DFT results

1. NiIn₂ intermetallic (P4/mmm): HSE06 hybrid DFT bulk elastic modulus 89 GPa
2. ZrTiSi4 (Amm2): DFT (PBEsol) density of electronic states g(E) within roughly 0.2 eV on either side of the Fermi level 0.230 states/eV per atom, direction-averaged Drude plasma frequency 2.917 eV, orientation-averaged ρλ product 29.28 10⁻¹⁶ Ω m²
3. Mg₃Rh₂Cu intermetallic (P4/mmm): DFT (PBEsol) lowest zone-centre optic mode frequency (negative when imaginary) 105.1 cm^-1, 300 K lattice-scattering resistivity in the basal plane 7.927 micro-ohm cm, phonon resistivity ρ_ph parallel to c at T = 300 K 6.708 micro-ohm cm, λ_ep 0.187, electron mean free path λ (300 K) 18.40 nm
4. HgGeF₆ (R-3): HSE06 hybrid DFT formation energy -2.19 eV/atom
5. CsRbLiSb (P21/m): B3LYP theoretical minimum direct energy gap 1.954 eV
6. AgCuCdGeS₄ (I-4): r2SCAN meta-GGA formation energy -0.50 eV/atom
7. GaB₂NAs₂ (P3m1): BLYP cell volume per atom 14.0 Å^3/atom
8. scandium(III) sulfide (Sc₂S₃) (P2₁/m): r2SCAN meta-GGA avg. distance from S to its 3 NNs 2.554 Å
9. ordered CsNaSe₀.₅Te₀.₅ (P4mm): vdW-DF formation energy -1.31 eV/atom
10. AlGeP (R3m): DFT (PBEsol) transverse elastic wave velocity in the polycrystal 3.692 km/s, θ_D from the mean sound velocity 440.8 K
11. ErFe₂Si₂ (erbium iron silicide) (I4/mmm): DFT (PBEsol) cell volume per atom 14.4 Å^3/atom
12. bismuth trifluoride (BiF₃) (Cmcm): HSE06+BSE lowest direct exciton binding energy 0.708 eV, lowest bright exciton energy 5.950 eV, index of refraction n at a wavelength of 589 nm accounting for electron-hole attraction 2.005; vs experimental value: BiF3 (phase not stated): refractive index 1.74 (at 589 nm)
13. Hf₄N (hafnium nitride) (Pm-3m): DFT (PBEsol) (remark: without LO-TO splitting) highest-frequency Γ mode without LO–TO splitting 508 cm^-1
14. Ta₂W₃IrAl₂ intermetallic (P4mm): MACE-MPA-0 (machine-learned potential) Voigt–Reuss–Hill shear modulus 71.17 GPa, VRH Young's modulus 194.0 GPa, elastic constant C11 277.9 GPa, elastic constant C12 210.2 GPa, elastic constant C13 195.4 GPa, elastic constant C33 379.8 GPa
15. RuPtGa₂ intermetallic (P4/mmm): DFT (PBEsol) bulk resistivity at room temperature 13.9 micro-ohm cm
16. MoNi₂Al intermetallic (P4/mmm), +1.5% shear strain between [110] and [001]: LDA (VWN)+SOC density of electronic states g(E) within roughly 0.2 eV on either side of the Fermi level 0.773 states/eV per atom, Fermi-surface average of v_F 3.824 10⁵ m/s
17. K₂HfTaO₆ (potassium hafnium tantalum oxide) (Fm-3m): SevenNet-l3i5 (machine-learned potential) formation energy -2.62 eV/atom
18. thortveitite-type indium germanate (C2/m): r2SCAN meta-GGA unit-cell edge length a 6.700 Å, b lattice parameter 8.825 Å, c-axis length 4.944 Å, mass per unit volume 5.665 g/cm^3, mean nearest-neighbor separation 1.814 Å, angle between the a and c axes of the conventional cell 102.5 deg; vs experimental value: a = 6.647, b = 8.773, c = 4.918 Å (300 K, X-ray diffraction, on the paper's own axes)
19. La₄C₄S₃O (Cm): r²SCAN+D3(BJ) electron band mass 2.31 m0
20. MgScIrPt (F-43m): DFT-LDA Fermi-surface average of v_F 4.475 10⁵ m/s
21. SnSi₅ (tin silicide) (P3m1): GFN1-xTB (tight binding) cell volume per atom 23.4 Å^3/atom
22. germanium disulfide (GeS₂) (I-42d): r2SCAN meta-GGA cell volume per atom 24.1 Å^3/atom; vs experimental value: volume 22.88 Å³/atom (diffraction)
23. TiRhCuGa intermetallic (F-43m): HSE06 hybrid DFT formation energy -0.64 eV/atom
24. Sb₆S₃Se₂Te₄ (Cm): PET-OMat-S+D3(BJ) (machine-learned potential) lowest zone-centre optic mode frequency (negative when imaginary) 33.47 cm^-1
25. moganite (silica), +0.5% biaxial strain in the (010) plane: r²SCAN+D3(BJ)-ATM lowest zone-centre optic mode frequency (negative when imaginary) 66.07 cm^-1, average high-frequency dielectric constant 2.399, directionally averaged long-wavelength refractive index 1.549; vs experimental value: unstrained SiO2 (phase not stated): electronic permittivity 2.3 (from n squared); unstrained SiO2 (quartz): refractive index 1.544 (at 589 nm, single tabulated index)
26. Sc₂GeSe (R-3m), +1.12% shear strain between [0001] and [1-100]: HISS (remark: without LO-TO splitting) highest-frequency Γ mode without LO–TO splitting 278 cm^-1
27. Cd₄SnTe₅ (cadmium tin telluride) (Immm): r²SCAN+SOC density of electronic states g(E) within roughly 0.2 eV on either side of the Fermi level 0.165 states/eV per atom
28. MgCdZnWO6 (R3): r2SCAN meta-GGA ε_s 22.9
29. hexagonal lithium peroxide (P6₃/mmc), -1.5% uniaxial strain along [11-20]: r2SCAN meta-GGA (remark: doubtful) Tr(κ_L)/3 at 300 K 7.951 W m⁻¹ K⁻¹, c-axis κ_lat at 300 K 6.518 W m⁻¹ K⁻¹, direction-averaged lattice contribution to the thermal conductivity at 300 K with every element isotopically pure 8.045 W m⁻¹ K⁻¹
30. ordered Ta₀.₅Nb₀.₅Ni (P4/mmm): HSE06 hybrid DFT theoretical electronic band gap 0.00 eV
31. CsRb₂BiF₆ (cesium rubidium bismuth fluoride) (R3): SevenNet-0 (machine-learned potential) formation energy -2.66 eV/atom
32. ordered NaMg₀.₅Zn₀.₅Sb₀.₇₅As₀.₂₅ (Fmm2): B1WC (remark: doubtful: it includes the strain energy of another functional's geometry) mixing energy relative to Na₂MgZnAs₂ and Na₂MgZnSb₂ in the P-4m2 structure -2.160 meV atom⁻¹